Simulation summary

| Formula | Space group | System | Theory | Remark | Highest Γ-point phonon frequency [1/cm] | measured |
|---|---|---|---|---|---|---|
| SrLa | R-3m, no. 166 | - | PET-MAD-S 1.6 (machine-learned potential) | without LO-TO splitting | 105 | - |
| SbB2N3 | P6_3/mcm, no. 193 | - | rev-vdW-DF2 | without LO-TO splitting | 1150 | - |
| hexagonal indium(III) nitride | - | shear strain of +0.75% between the [11-20] and [0001] directions | GFN1-xTB (tight binding) | without LO-TO splitting | 432 | InN (F-43m): highest zone-centre phonon 457 cm⁻¹ (film, Raman scattering) |
| CdFeC2O6 | R-3, no. 148 | - | PET-OMat-S (machine-learned potential) | without LO-TO splitting | 1363 | - |
| Ti2W2NiCu3 | I4mm, no. 107 | - | EAM (force field) | doubtful: it relaxed to a cell whose proportions differ from the given one's by over 8%; without LO-TO splitting | 278 | - |
| SnSrHf2O6 | Amm2, no. 38 | - | MACE-MPA-0 (machine-learned potential) | without LO-TO splitting | 751 | - |
| KBiO3 (potassium bismuthate) | Pm-3m, no. 221 | at the lattice parameters of KNbO3 | MACE-MPA-0 (machine-learned potential) | without LO-TO splitting | 741 | - |
| GeSc2S2Te2 | Imm2, no. 44 | - | PET-OMat-S (machine-learned potential) | without LO-TO splitting | 288 | - |
| RbLi2BaSe4 | I4mm | - | PET-OMat-S (machine-learned potential) | without LO-TO splitting | 411 | - |
| Pt3NiGeSi3 | Pm | - | SevenNet-l3i5 (machine-learned potential) | without LO-TO splitting | 391 | - |
| PtCu2Al | R-3m, no. 166 | - | PET-OMat-S (machine-learned potential) | without LO-TO splitting | 310 | - |
| PdBr2 (palladium dibromide) | C2/c, no. 15 | shear strain of +1.2% between the [001] and [010] directions | PBE+D3(BJ) | without LO-TO splitting | 260 | - |
| Zr4CAs4 | I4/mmm | - | DFT (PBEsol) | without LO-TO splitting | 385 | - |
| Zr2Fe | I4/mcm | +1.5% uniaxial strain along [100] | DFT (PBEsol) | without LO-TO splitting | 254 | - |
| α-nickel monosulfide | P6_3/mmc, no. 194 | - | DFT (r2SCAN) | without LO-TO splitting | 295 | NiS (R3m): highest zone-centre phonon 370 cm⁻¹ (Raman) |
| zinc-blende GaSb | F-43m | - | DFT (LDA) | without LO-TO splitting | 229 | highest zone-centre phonon 226 cm⁻¹ (by Raman scattering, on a bulk sample) |
| hexagonal-diamond germanium | - | under uniaxial strain of +2.4% in the [11-20] direction, other dimensions fixed | PET-OMat-S (machine-learned potential) | without LO-TO splitting | 271 | unstrained Ge (4-layer polytype, P63/mmc): highest zone-centre phonon 299 cm⁻¹ (powder, Raman) |
| AgCu2Sn | Amm2, no. 38 | - | SevenNet-0 (machine-learned potential) | without LO-TO splitting | 192 | - |
| Bi2ScAlO6 | P-6m2, no. 187 | - | SevenNet-0 (machine-learned potential) | without LO-TO splitting | 754 | - |
| InGaAlP3 | Imm2, no. 44 | - | DFT (PBE) | without LO-TO splitting | 419 | - |
| Fe4Co3Pd | Cmmm, no. 65 | - | PET-OMat-S (machine-learned potential) | without LO-TO splitting | 261 | - |
| HfSiC2 | R3m | +2.25% biaxial strain in the (0001) plane, other dimensions held | DFT (PBE) | without LO-TO splitting | 733 | - |
| GaS | - | sheet, +2.4% biaxial strain in its plane | PET-OMat-S (machine-learned potential) | without LO-TO splitting | 326 | - |
| NaLiSiH6 | F-43m | +1% uniaxial strain along [111], other dimensions held | PBEsol+D3(BJ) | without LO-TO splitting | 1967 | - |
| rock-salt HfN | Fm-3m | - | DFT (PBE) | without LO-TO splitting | 487 | - |
| InB2N2P | P3m1, no. 156 | - | DFT (PBE) | without LO-TO splitting | 941 | - |
| WSSe | P-3m1, no. 164 | ε_[1-100] = -1.2%, uniaxial | GFN1-xTB (tight binding) | without LO-TO splitting | 428 | WSSe (Janus 2H-type monolayer, P3m1): highest zone-centre phonon 423 cm⁻¹ (monolayer, 10 K, Raman) |
| ordered Sn0.5Si0.5O2 | Cmmm, no. 65 | -1.2% (010) biaxial strain | MACE-MPA-0 (machine-learned potential) | without LO-TO splitting | 836 | - |
| AlB2-type scandium diboride | - | ε_[1-100] = -0.5%, uniaxial | DFT (PBEsol) | without LO-TO splitting | 790 | - |
| Sr2SbNbO6 | Pmm2 | - | MACE-MPA-0 (machine-learned potential) | doubtful: it relaxed to a cell whose proportions differ from the given one's by over 8%; without LO-TO splitting | 716 | - |
| ZrGa3 | I4/mmm, no. 139 | - | DFT (r2SCAN) | without LO-TO splitting | 251 | - |
| GaBP2 | R3m, no. 160 | - | DFT (PBEsol) | without LO-TO splitting | 722 | - |